Simulation summary

triclinic CNS₂F₅ (P1̄, No. 2) / r2SCAN+rVV10 / bulk elastic modulus 11 GPa
InGaTe2 (R3m) / r2SCAN+rVV10 / volume per atom 33.0 Å³/atom
monoclinic Al₂Se₃ (Cc, No. 9) / r2SCAN / volume per atom 25.2 Å³/atom; vs lab value: volume 24.63 Å³/atom (diffraction)
ZrRhIr2Au2 (C2/m) / r2SCAN / enthalpy of formation -0.45 eV/atom
monoclinic BiAsO₄ (C2/c, No. 15) / r2SCAN+rVV10 / shear modulus 86 GPa / Young's modulus E 216 GPa
monoclinic AcZrO₂N (Pc, No. 7) / DD-RSH-CAM with spin-orbit coupling / computed energy gap 4.00 eV
tetragonal GaRh₂O₆ (P4₂/mnm, No. 136) / r2SCAN / maximum magnetic moment on an individual atom 0.37 μ_B / magnetization 0.00 T / absolute spin polarisation at the Fermi level 0.00 % / energy by which FM order is favored over the best competing order -8 meV per magnetic atom
geikielite (MgTiO₃) (R3̄, No. 148), (0001) slab / r2SCAN / IE (semilocal DFT) 6.05 eV / EA (semi-local DFT) 1.99 eV
rhombohedral Sm(HCO₂)₃ (R3m, No. 160), (112̄0) slab / r2SCAN+rVV10 (remark: 4f levels left out) / EA (semi-local DFT) 2.23 eV / IE (semilocal DFT) 6.84 eV
ZnSc4Ga2GeS12 (P21) / r2SCAN / computed energy gap 2.02 eV
orthorhombic SrPdO₃ (Cmcm, No. 63) / HSE06 / computed direct band gap 2.11 eV / computed E_gap with SO coupling 2.12 eV
chalcopyrite ZnSiP2 (I-42d) / a search for surface states (r2SCAN) / computed total in-gap energy width of surface states 0.56 eV / computed extent of occupied surface states into the band gap 0.00 eV / computed extent of unoccupied surface states into the band gap 0.56 eV
trigonal PbSiC₂ (P3m1, No. 156) / r2SCAN / enthalpy of formation 0.84 eV/atom
rhombohedral RaYZn₇Sc₁₅O₃₂ (R3m, No. 160) / r2SCANh / calculated density 4.69 g/cm³
rhombohedral LuBiO₂ (R3̄m, No. 166), neutral vacant oxygen site, at the O-rich extreme / r2SCAN / defect formation enthalpy ΔHf 4.46 eV
BaPtBi (F-43m) / r2SCAN+rVV10 / enthalpy of formation -0.57 eV/atom
AlSb / HSE06 / computed direct band gap 2.31 eV; vs lab value: smallest direct gap 2.4 eV (zincblende)
weberite-type La3TaO7 (Cmcm), (110) surface / r2SCAN / surface energy 1.01 J/m^2
hexagonal WRe₂N (P6̄m2, No. 187) / r2SCAN / calculated density 18.84 g/cm³ / formation energy ΔEcp relative to the most competing phases 266 meV atom⁻¹ / cohesive energy per atom 6.94 eV/atom / DOS at the Fermi level 0.55 per eV per atom
Ba16CuAl6TaSb8S40 (P1) / HSEsol / enthalpy of formation -1.53 eV/atom
tetragonal CaNiSi (P4/nmm, No. 129) / r2SCAN / net magnetization 0.00 μ_B/atom
monoclinic CaPbBi₂Mn₄Al₂O₁₆ (Pm, No. 6), (100) slab / r2SCAN+rVV10 / surface energy 0.35 J/m^2
PbSn2GeTe4 (R3m) / the study of doping limits (r2SCAN+rVV10, against HSE06's band edges) / p-type dopability limit above the valence band edge -0.27 eV / n-type dopability limit below the conduction-band minimum (CBM) 0.62 eV
monoclinic ZrRuTe₄ (P2₁/m, No. 11) / r2SCAN / calculated density 6.88 g/cm³ / formation energy ΔEcp relative to the most competing phases 129 meV atom⁻¹ / cohesive energy per atom 4.11 eV/atom / DOS at the Fermi level 0.73 per eV per atom
Cs2Sb2TeS3 (P-1), Sn on Sb's site / the study of a defect (r2SCAN+rVV10, against HSE06's band edges, with one trapped carrier's self-interaction removed) / formation energy of the dopant with the Fermi level at midgap 0.52 eV
tetragonal BaSnAs₂ (I4/mcm, No. 140), (111) slab / r2SCAN+rVV10 / surface energy 0.68 J/m^2
orthorhombic Ti₈Ir₄PtAu₃Zn₂ (Cmmm, No. 65) / r2SCAN / calculated density 12.25 g/cm³ / formation energy ΔEcp relative to the most competing phases 54 meV atom⁻¹ / cohesive energy per atom 5.39 eV/atom / DOS at the Fermi level 0.79 per eV per atom
hcp Re (P63/mmc), (0001) surface / r2SCAN / work function φ 4.98 eV; vs lab value: work function 5.15 eV ((0001) face)
cubic Cu₆ZnO₈ (Fm3̄m, No. 225) / r2SCAN (remark: the magnetic order is undecided) / net magnetization 0.13 μ_B/atom
orthorhombic SmNiGa (Pnma, No. 62) / r2SCAN / calculated density 8.36 g/cm³ / formation energy ΔEcp relative to the most competing phases -16 meV atom⁻¹ / DOS at the Fermi level 0.59 per eV per atom
TaNb7O20 (Immm) / r2SCAN / calculated density 4.81 g/cm³ / formation energy ΔEcp relative to the most competing phases 13 meV atom⁻¹ / cohesive energy per atom 6.82 eV/atom
rhombohedral Ni₁₀Co₅O₁₆ (R3̄m, No. 166) / r2SCANh (remark: the magnetic order is undecided) / maximum magnetic moment on an individual atom 2.57 μ_B / magnetization 0.20 T / energy by which FM order is favored over the best competing order -97 meV per magnetic atom